Computed values

Ba2MnHgS4 [P4/mmm], +4.5% shear strain between [100] and [001]; DFT-HSE06; largest spin moment on one atom: 4.214 μB
Ca2TiRuO6 [P4/mmm]; MACE-MPA-0 (machine-learned potential) (remark: without LO-TO splitting); highest zone-center phonon frequency: 730 cm-1
CdS [P63mc], on the lattice of CdSe; DFT-PBE; elastic constant C33: 57.51 GPa; elastic constant C44: 16.44 GPa; Poisson's ratio (Hill average): 0.227; longitudinal speed of sound in a polycrystal: 3.585 km/s; transverse speed of sound in a polycrystal: 2.129 km/s; elastic Debye temperature: 227.0 K; vs observed: unstrained CdS (P63mc): Poisson's ratio 0.38, longitudinal speed of sound 4.5 km/s (300 K); unstrained CdS (hexagonal (6mm), P63mc): C33 93.9 GPa (single crystal); unstrained CdS (hexagonal, P63mc): C44 15.04 GPa (single crystal, constant electric field), Debye temperature 215 K; unstrained CdS (hexagonal, point group 6mm, P63mc): transverse speed of sound 1800 m/s (single crystal, shear mode)
WC [P63mc], -2% biaxial strain in the (0001) plane; DFT-PBEsol; density of states within about 0.2 eV of the Fermi level: 0.387 states/eV per atom; energy relative to the unstrained cell: 8.330 meV/atom; mean in-plane stress, positive in tension: -5.332 GPa
rutile VO2 [P42/mnm]; DFT-PBEsol; lowest optical phonon at the zone centre (negative if imaginary): -244.1 cm⁻¹
SiO2 [Ima2], +2.25% biaxial strain in the (100) plane; DFT-PBEsol; volume: 18.5 Å³/atom; vs observed: unstrained SiO2 (P3221): volume 12.55 Å³/atom (diffraction)
BiGa2N3 [P3m1]; DFT-PBEsol (remark: doubtful: it includes the strain energy of another functional's geometry); formation energy: 0.01 eV/atom
ordered In0.75Ga0.25Se [I-42m]; DFT (LDA); volume: 24.5 Å³/atom
C2Si [P3m1]; PET-OMat-S (machine-learned potential); bulk modulus: 245 GPa
ordered Ge0.5Si0.5O2 [Pmma]; DFT-PBE; volume: 19.2 Å³/atom
LuLi2Cl5 [I4/m], on the lattice of Li2BiCl5; DFT (LDA); mean distance to the nearest neighbour: 2.383 Å; mean distance from the Lu site to its 6 nearest neighbours: 2.601 Å
rock-salt SnS; AM05 (remark: without LO-TO splitting); highest zone-center phonon frequency: 38 cm-1